1. L21 Co2FeGe: LDA net magnetization 1.37 Bohr magnetons per atom [expt.: net moment = 1.44 μB/atom]
2. Lu12Ni2Sn3 (I4/mmm, #139): PBE net magnetization 0.00 Bohr magnetons per atom
3. Co3Pt3Al2 (Fmmm, #69): PBEsol net magnetization 0.60 Bohr magnetons per atom
4. CrNbO4 (Cmmm, #65), spins alternating (110) planes: r2SCAN net magnetization 0.00 Bohr magnetons per atom